First-principles data

Calculations on CaGaSnN3 (calcium gallium tin nitride) [R3m, No. 160] with r2SCAN meta-GGA yield a computed least direct gap of 2.25 eV.
With r2SCAN+rVV10, we obtain for Ba2Sn intermetallic [Pnma, No. 62] a volume of 43.2 Å³ per atom.
With r2SCAN meta-GGA, we obtain for GaGeS [R-3m] (remark: or more) a hole mass in the heaviest direction of 50 mₑ.
With DD-RSH-CAM with spin-orbit coupling, we obtain for AtF2ISr2 [P4mm, No. 99] a computed band gap of 4.93 eV.
Calculations on Al2Ba2GeSi [P-6m2, No. 187] with r2SCAN meta-GGA yield a density of 4.22 g/cm³, an energy above competing phases of 4 meV/atom, a cohesive energy of 3.82 eV/atom and a states at Fermi level of 0.46 per eV per atom.
With r2SCAN meta-GGA, we obtain for BaSb2Te2S2 [P-1] a formation energy of -0.85 eV per atom.
Calculations on CrB-type AlHf with DFT (PBEsol) yield a volume of 18.5 Å³ per atom.
Calculations on BaMo2N4 (barium molybdenum nitride) [P6_322, No. 182] with DFT (PBEsol) yield a density of 5.24 g/cm³ and a states at Fermi level of 0.27 per eV per atom.
Calculations on Tl3HgBr4 (thallium mercury bromide) [P4/mmm, No. 123] with r2SCAN+rVV10 yield a net magnetic moment of 0.00 μB per atom.
Calculations on sodium ferrite (NaFeO2) [Fd-3m, No. 227] with r2SCAN+U yield a largest atomic moment of 4.02 μB, a magnetisation of 0.00 T and a lead of parallel spins over the best other order of -2 meV per magnetic atom. In the lab, NaFeO2 (R-3m) shows a saturation moment per atom of 1.25 μB (in a saturating field, pulsed-field magnetization to 25 T). In the lab, NaFeO2 (β, Pna21) shows an ordered moment of 4.2 μB (for Fe, 290 K).
Calculations on BaPbSn intermetallic [P-3m1, No. 164] with HSE06 with spin-orbit coupling yield a band gap by HSE06 with spin-orbit coupling of 0.13 eV and a topological band gap by HSE06 of 0.13 eV.
Calculations on H2KP [Imm2, No. 44] with r2SCAN meta-GGA yield a formation energy of -0.35 eV per atom.
With the Bethe-Salpeter equation (on r2SCAN's bands), we obtain for Ba2SrMoO6 (barium strontium molybdenum oxide) [Fm-3m, No. 225] a binding energy of the lowest singlet exciton by the Bethe-Salpeter equation of 1.016 eV, a height of the first bright exciton above the lowest singlet of 486 meV, a total oscillator strength of the first bright exciton of 0.90 per nm³ and a height of the lowest singlet exciton above the lowest triplet of 326.4 meV.
With r2SCAN meta-GGA, we obtain for SrCuGa intermetallic [P6_3/mmc, No. 194] a net magnetic moment of 0.00 μB per atom.
With r2SCAN+D4, we obtain for antimony(III) sulfide (Sb2S3) [R-3m, No. 166] a computed least direct gap of 0.61 eV. Experimentally, Sb2S3 (Pnma) has a smallest direct gap of 1.72 eV (single crystal, optical absorption).
With r2SCAN, of the electrons alone, at long wavelengths, we obtain for SOD-zinc(II) oxide a refractive index of 1.915 and a birefringence of 0.000. Experimentally, ZnO (zincite, P63mc) has a refractive index of 2.008 (at 589 nm) and a size of the birefringence of 0.016 (at 589 nm, natural crystal, 99.63% ZnO).
Calculations on Na2O6SnTe [R-3, No. 148] with HSE06 hybrid DFT yield a net magnetic moment of 0.00 μB per atom.
With HSE06 hybrid DFT, we obtain for GeI2Te3 [P-3m1, No. 164] a computed least direct gap of 1.27 eV.
With r2SCAN+rVV10, we obtain for KLiBr2 [Fd-3m] a density of 3.15 g/cm³, an energy above competing phases of 50 meV/atom and a cohesive energy of 3.18 eV/atom.
Calculations on hurlbutite (Be2CaO8P2) with r2SCAN meta-GGA yield a volume of 10.9 Å³ per atom. In the lab, Be2CaO8P2 (P21/c) shows a volume of 10.96 Å³/atom (diffraction).
With HSE06 hybrid DFT, we obtain for GeS2Sr [P2_1/c, No. 14] a computed band gap of 2.36 eV.
Calculations on BaPdSbF [P4/nmm] with r2SCAN+rVV10 yield a density of 6.92 g/cm³, an energy above competing phases of 43 meV/atom, a cohesive energy of 4.67 eV/atom and a states at Fermi level of 0.39 per eV per atom.
Calculations on LaCoBe2 intermetallic [Cmmm, No. 65] with r2SCAN+rVV10 yield a density of 5.25 g/cm³, a cohesive energy of 4.06 eV/atom and a states at Fermi level of 0.54 per eV per atom.
With r2SCAN meta-GGA, we obtain for BaO6Si2Zn [Pmmm, No. 47] a net magnetic moment of 0.00 μB per atom.
With DFT (PBEsol), we obtain for Lu3ThSn2C2 (lutetium thorium tin carbide) [P3m1, No. 156] a volume of 20.9 Å³ per atom.
With r2SCAN meta-GGA, we obtain for Hf2NaPS2 [P-3m1, No. 164] a volume of 19.0 Å³ per atom.
Calculations on MnRuAs [P-62m] with r2SCAN meta-GGA yield a spin polarisation of the current of -45 %, a lowest plasma frequency of any direction of 2.10 eV, a highest plasma frequency of any direction of 4.04 eV, a resistivity times mean free path of 29.7 10⁻¹⁶ Ω m², a resistivity times mean free path, along the best axis of 15.1 10⁻¹⁶ Ω m² and a resistivity times mean free path, along the worst axis of 57.3 10⁻¹⁶ Ω m².
Calculations on Cl6CuHRb2 [I4/mmm, No. 139] with r2SCAN+rVV10 yield a volume of 24.1 Å³ per atom.
With DFT (PBEsol), we obtain for Ac4AsSe3 [Pm-3m, No. 221] a formation energy of -1.83 eV per atom.
Calculations on Cl3I2Nb [P2_1, No. 4] with HSE06 hybrid DFT yield a computed least direct gap of 2.47 eV.
With HSE06, intrinsic part, bands filled at 300 K, we obtain for θ-tantalum mononitride [P-6m2, No. 187] a spin Hall conductivity in HSE06 of -160 ħ/e S/cm and a spin Hall conductivity in HSE06 with the spin along its own flow of 252 ħ/e S/cm.
With r2SCAN+rVV10, we obtain for Lu2Ni2Pb [Cmmm] a highest plasma frequency of any direction of 5.34 eV and a difference between the highest and the lowest plasma frequency of 3.22 eV.